We ran optB88-vdW on Sc$_3$Rh$_2$In$_3$ (P$\bar{6}$2m) and found that its electronic density of states near the Fermi level (within about 0.4 eV) is 0.639 states/eV per atom.
When a neutral Zn vacancy in CaAuZn2Ge (I4mm) (25-atom cell) is calculated with rev-vdW-DF2, the electronic density of states near the Fermi level (within about 0.4 eV) is 0.392 states/eV per atom.
We ran HSE06 hybrid DFT on the (100) surface of GeSiC (I-4m2) (6.6 Å film) (remark: doubtful: it includes the strain energy of another functional's geometry) and found that its γ$_{surf}$ is 1.5 J/m^2.
We ran r2SCAN meta-GGA on the ZnGaSnSb$_3$ (010) surface (Imm2) (8.9 Å thick layer) and found that its ionisation energy is 4.6 eV.
We ran DFT-LDA on an In$_{\mathrm{Hg}}$ center (site 2 of 2) in MgHgZnS$_3$ (P3m1) (1-in-8 replacement) (remark: doubtful: the moment doesn't fit the electron count, so bands are partly filled on this k-mesh) and found that its calculated largest energy gap near the Fermi level is 0.550 eV and its calculated energy of the lowest unoccupied state relative to the highest occupied state is 0.000 eV.
When the Ir$_4$Co (110) surface (I4/m) (12.6 Å thick layer) is calculated with DFT (PBEsol), the electronic density of states near the Fermi level (within about 0.2 eV) is 1.240 states/eV per atom, the electron spin polarization in an energy window around E$_F$ is -15.24 % and the max. atomic spin moment m$_s$ is 1.270 μB.
We ran BEEF-vdW on a V$_{\mathrm{Ta}}$[0] center (site 1 of 3) in HfTa$_5$C$_5$ (C2/m) (33 atoms per supercell, pure elements as reference) (remark: doubtful: it includes the strain energy of another functional's geometry) and found that its formation energy is 3.6 eV.
When Cd$_5$PbS$_6$ (C2/m) is calculated with r2SCAN meta-GGA, the mean atomic volume is 21 A^3/atom.
When Fe$_5$Si (P$\bar{3}$m1) is calculated with HSE12s, the net magnetic moment μ is 2.3 μB/atom.
When the BaRh$_4$Sn$_6$ (001) surface (I$\bar{4}$2m) (14.4 Å thick layer) is calculated with HSE06 hybrid DFT, the calculated VBM–CBM gap is 0.0 eV.
When Rb$_2$Au$_2$SeTe (Amm2) is calculated with DFT (PBEsol), the hole effective mass (harmonic mean over directions) is 0.672 mₑ.
We ran HSE03 on SrAg$_9$Zn$_3$ (C2/m) and found that its electronic density of states near the Fermi level (within about 0.4 eV) is 0.306 states/eV per atom.
When a Cd$_{\mathrm{Zn}}$ center in CeZn$_2$Al$_2$ (I4/mmm) (1-in-10 replacement) is calculated with PET-OMat-S (machine-learned potential), the substitution energy E$_{sub}$ is 0.6 eV.
When a film, in (10$\bar{1}$0) orientation, of CaZnPb (approximately 12 Å thick, with Hg on the outermost Zn sites) is calculated with mBEEF, the work function Φ is 4.4 eV.
When a V$_{\mathrm{Hf}}$[0] center in Hf$_2$Pt$_9$Bi (P4/mmm) (supercell size: 24 atoms) is calculated with HSE06 hybrid DFT, the electronic density of states near the Fermi level (within about 0.4 eV) is 0.408 states/eV per atom.
We ran mBEEF on Ag$_2$Rh$_2$Pt$_5$ (Imm2) and found that its mean atomic volume is 15 A^3/atom.
We ran ωB97X on a Cr$_{\mathrm{Si}}$ center in chalcopyrite MgSiAs$_2$ (1-in-16 replacement) and found that its calculated largest energy gap near the Fermi level is 5.344 eV, its calculated energy of the lowest unoccupied state relative to the highest occupied state is 5.344 eV, its net magnetic moment of the simulation cell (spin only) is 2 μB and its max. atomic spin moment m$_s$ is 2.940 μB. In the lab, undoped MgSiAs2 (I-42d) shows an optical gap of 1.83 eV (at an unstated temperature).
We ran DFT (PBEsol) on Al substituting for Si in Ba3SiO5 (P-43m) (1 in 4) and found that its substitution energy E$_{sub}$ is 2.5 eV.
We ran MACE-MPA-0 (machine-learned potential) on the (101) surface of alpha-cristobalite GeO2 (P41212) (12.3 Å film) and found that its γ$_{surf}$ is 0.8 J/m^2.
We ran DFT (PBEsol) on Ti$_3$MoRh$_2$ (P$\bar{3}$m1) and found that its lowest q = 0 optical phonon frequency ν$_{opt}$ (minus sign if imaginary) is 100.5 cm-1.
When a Fe$_{\mathrm{V}}$ center in Cr3Si-type V$_3$Pt (1-in-24 replacement) is calculated with DFT (PBEsol), the electronic density of states near the Fermi level (within about 0.4 eV) is 1.214 states/eV per atom, the electron spin polarization in an energy window around E$_F$ is -1.70 %, the net magnetic moment of the simulation cell (spin only) is 1.807 μB and the max. atomic spin moment m$_s$ is 1.507 μB.
We ran HISS on Pt$_4$LiCu$_{11}$ (Amm2) (two dopants in close proximity) and found that its electronic density of states near the Fermi level (within about 0.4 eV) is 0.220 states/eV per atom.
When Al substituting for Zn in SrZn2P2 (P-3m1) (1 in 12) is calculated with PET-OMat-S (machine-learned potential), the substitution energy E$_{sub}$ is -0.1 eV.
We ran BLYP on the NbW$_2$Mo$_8$ (100) surface (C2/m) (16.8 Å thick layer) and found that its work function Φ is 3.3 eV.